Calculated properties

We ran r²SCAN on hexagonal potassium gold telluride (K3Au4Te4) (No. 194) and found that its G-modulus is 12 GPa and its modulus of elasticity in tension is 32 GPa.
When the (201) surface of tetragonal As2SiTe4 (No. 84) is calculated with r2SCAN+rVV10, the surface energy σ is 0.33 J m⁻².
Measurements on CuGaSe2 (I-42d) find a band gap of 1.6 eV. We ran HSE on chalcopyrite CuGaSe2 (I-42d) and found that its calculated Eg^dir is 1.35 eV.
We ran r²SCAN on hexagonal hafnium lead tin boride (Hf5PbSnB8) (No. 187) and found that its density ρ is 11.33 g/cm^3, its formation energy ΔEcp relative to the most competing phases is 47 meV/atom, its E_coh per atom is 6.69 eV atom⁻¹ and its DOS(EF) is 0.17 per eV per atom.
When rhombohedral C32Co8GaLi7O32 (No. 160) is calculated with r²SCAN, the magnetic moment per atom is 0.00 μB per atom.
When pseudowollastonite-type strontium germanate (No. 15) is calculated with r2SCAN+rVV10, the energy separation to the next conduction band at the CBM is 1.53 eV, the smallest separation ΔE_min to the next band for near-edge hole states is 0.00 eV, the mh* along the lightest direction is 2.67 mₑ, the highest hole effective mass in any crystal direction is 6.13 mₑ, the abs(Ev↑ − Ev↓) is 0.00 eV and the splitting between the top two valence bands at the VBM is 0.10 eV.
We ran r2SCAN+U on NiHfTi12O28 (C2/m) and found that its bulk modulus B is 221 GPa.
We ran r2SCAN+rVV10 on orthorhombic indium sulfide (In4S3) (No. 58) and found that its magnetic moment per atom is 0.00 μB per atom.
When hexagonal yttrium heptatantalate (No. 188) is calculated with r²SCAN, the magnetic moment per atom is 0.00 μB per atom.
In experiments on KTaO3 (Pm-3m), the formation enthalpy is -1408 kJ/mol, or -2.919 eV/atom (perovskite, powder, calorimetry). When cubic KTO is calculated with GGA-PBEsol, the ΔHf is -2.74 eV atom⁻¹.
When orthorhombic cesium magnesium scandium sulfide (CsMgScS3) (No. 63) is calculated with HSE, the calculated Eg^dir is 3.54 eV and the calculated fundamental gap including spin–orbit effects is 3.28 eV.
We ran r²SCAN on tetragonal BNbO4 (No. 141) (remark: no self-trapped carrier was found) and found that its EST (hole) is 0.00 eV.
When the (102) surface of monoclinic Al2CaLi2MgN4 (No. 7) is calculated with r²SCAN, the surface energy σ is 1.12 J m⁻².
We ran r2SCAN+rVV10 on rhombohedral lithium vanadium fluoride (Li2VF6) (No. 148) and found that its ΔHf is -3.18 eV atom⁻¹.
When orthorhombic As2GaNa3Sr2Te2 (No. 72) is calculated with r2SCAN+rVV10, the ΔHf is -1.12 eV atom⁻¹.
We ran r2SCAN+rVV10 on Sc3SbSe6 (C2/m) and found that its cell volume per atom is 25.4 Å³/atom.